Simulation summary

With SevenNet-l3i5 (machine-learned potential), we obtain for Ag2F in No. 164 a volume of 16 Å³ per atom. Experiment gives Ag2F (P-3m1) a volume of 14.56 Å³/atom (diffraction).
Calculations on the neutral point defect Va_O (6-fold site) in tetragonal O3SrTi in No. 140 (relative to the pure elements, supercell of 40 atoms) with SevenNet-0 (machine-learned potential) yield a defect formation energy of 4.9 eV.
With r²SCAN, we obtain for a (0 0 1)-oriented rock salt CaSe surface in No. 225 (t_film = 14.7 Å) (remark: doubtful: it includes the strain energy of another functional's geometry) a surface energy of 0.4 J/m².
With PBEsol, we obtain for AgAl4 in No. 187 a lattice constant a of 2.883 Å and a lattice constant c of 22.68 Å.
Calculations on the neutral point defect Pt_Se in 1T-PtSe2 in No. 164 (27 atoms per supercell) with PBEsol yield a density of states within about 0.4 eV of the Fermi level of 0.250 states/eV per atom.
Calculations on the neutral point defect Va_Mo (next to 4 Co and 4 Mo) in AlCoMo2 in No. 216 (32 atoms per supercell) with PBEsol yield a density of states within about 0.4 eV of the Fermi level of 0.976 states/eV per atom.
Calculations on a (0 0 1)-oriented monoclinic CuF2 surface (t_film = 11.7 Å) with r²SCAN yield a work function of 7.5 eV.
Calculations on AlGa3N4 in No. 215 with HSE06@PBE yield a calculated band gap of 3.4 eV. In experiments on Al0.25Ga0.75N (alloy, amorphous), the optical gap is 4.1 eV (film, from transmission cutoff near 300 nm, UV-visible transmission).
With PBEsol, we obtain for a (11-20)-oriented AlN3ScY surface in No. 156 (t_film = 9.5 Å) a mean distance to the nearest neighbour of 2.045 Å, a distance between the film's outermost nuclei of 8.591 Å and a shortest distance between two atoms of 1.874 Å.
With PBEsol, we obtain for the (110) surface of NiCuAl2 in P4/mmm (4.1 Å film) (remark: doubtful: it includes the strain energy of another functional's geometry) a surface energy of 1.8 J/m².
Calculations on CrB-type BNb with r2SCAN+SOC yield a density of states within about 0.4 eV of the Fermi level of 0.220 states/eV per atom.
Calculations on a (10-10)-oriented HfNi2Sb surface in No. 194 (t_film = 3.7 Å) with PBE yield a mean distance to the nearest neighbour of 2.458 Å, a distance between the film's outermost nuclei of 2.745 Å and a shortest distance between two atoms of 2.398 Å.
Calculations on tetragonal Si2W with PBEsol yield a density of states within about 0.2 eV of the Fermi level of 0.089 states/eV per atom.
With vdW-DF2, we obtain for InGaSSe in Cm a mean electron mass of 0.11 electron masses.
Calculations on rock-salt SnS in Fm-3m with LDA yield a highest zone-centre vibration of the computed cell of 115.5 cm⁻¹.
Calculations on MoSSe in No. 8 with MACE-MPA-0+D3(BJ) (machine-learned potential) yield a volume of 19 Å³ per atom.